{"formula": "aluminum tin oxide (Al2Sn4O11)", "sg": "P-1", "xc": "rVV10", "remark": "doubtful", "hole eff. mass (directional harmonic avg.) [m₀]": 4.576}
{"formula": "Pb6SnS7", "sg": "R-3m", "xc": "PBEsol", "lowest Γ-point phonon frequency excluding acoustic modes (imaginary reported as negative) [1/cm]": 25.80}
{"formula": "FeO4", "sg": "I-42m", "case": "at 6 GPa", "xc": "HSE06+D3", "lowest Γ-point phonon frequency excluding acoustic modes (imaginary reported as negative) [1/cm]": 114.9}
{"formula": "ZnCd4SSe4", "sg": "Imm2", "xc": "PET-OMat-S (machine-learned potential)", "lowest Γ-point phonon frequency excluding acoustic modes (imaginary reported as negative) [1/cm]": 36.32}
{"formula": "Mo-Pt compound MoPt4", "sg": "I4/m", "xc": "HSE06", "bulk modulus B0 [GPa]": 295}
{"formula": "V-Pt compound VPt", "sg": "P4/mmm", "xc": "HSE06", "remark": "doubtful: the average over energy may be far from the value at the Fermi level itself, and can even change the other way", "DOS within ~0.2 eV of EF [states/eV per atom]": 0.338}
{"formula": "YTaN2O", "sg": "Pmc21", "expt.": "YTaN2O (alloy, Pnma): band gap = 2.1 eV (diffuse reflectance)", "xc": "HSE06", "calculated band-gap energy [eV]": 2.5}
{"formula": "BaMgAsBr", "sg": "P4/nmm", "case": "-1% (110) biaxial strain", "xc": "r²SCAN", "lattice parameter a [angstrom]": 4.758, "c-axis length [angstrom]": 10.28, "mass density [g/cm³]": 4.518, "mean NN distance [angstrom]": 2.955, "shortest Br–X distance (X in the first shell) [angstrom]": 3.178, "longest Br bond length in the first coordination shell [angstrom]": 3.390}
{"formula": "Ti-Nb-Sn compound Ti2NbSn", "sg": "Fm-3m", "xc": "HSE06", "DOS within ~0.2 eV of EF [states/eV per atom]": 0.631, "average vF [10⁵ m/s]": 3.921}
{"formula": "tin lead germanide (Sn3PbGe8)", "sg": "Cm", "xc": "HSE06", "calculated band-gap energy [eV]": 0.0}
{"formula": "strontium gold tin silicide (SrAuSn2Si)", "sg": "I4mm", "xc": "HSE12s", "lowest Γ-point phonon frequency excluding acoustic modes (imaginary reported as negative) [1/cm]": 65.58}
{"formula": "lanthanum tin oxide (La6Sn3O2)", "sg": "I4/mmm", "xc": "HSE06", "DOS within ~0.4 eV of EF [states/eV per atom]": 0.413}